Calculated properties

tetragonal ZrMoC2 in P4/mmm was studied in r²SCAN, where its DOS near E_F (about ±0.2 eV) equals 0.411 states/eV per atom and its Fermi-surface average of v_F equals 6.508 10⁵ m/s. Within GGA-PBEsol, bcc potassium metal (remark: doubtful: the k-mesh, or the interpolation on it, may be too coarse) is found to have a DOS near E_F (about ±0.2 eV) of 0.734 states/eV per atom and a Fermi-surface average of v_F of 8.370 10⁵ m/s. Within WC, cubic Ni (nickel) in Fm-3m is found to have a DOS near E_F (about ±0.2 eV) of 1.605 states/eV per atom, a Fermi-surface average of v_F of 2.924 10⁵ m/s, a spin polarization P close to the Fermi level of -78.42 % and a highest spin moment of any atom of 0.666 μ_B. In experiments on it, the ordered moment is 0.62 μB (for Ni, neutron scattering). C15 LuAl2 (-0.75% biaxial strain parallel to (001)) was studied in GGA-PBEsol, where its DOS near E_F (about ±0.2 eV) equals 0.588 states/eV per atom.